Crystal & Symmetry & System & measured & Theory & Mean atomic volume [A^3/atom] \\
\hline
orthorhombic Cu2GeSe3 & Imm2 & -1% biaxial strain in the (001) plane & unstrained Cu2GeSe3 (Cc): volume = 21.48 Å³/atom (293 K, diffraction) & PBE & 22.3 \\
SnHf$_3$O$_8$ & #25 & - & - & MACE-MPA-0+D3(BJ) (machine-learned potential) & 11.2 \\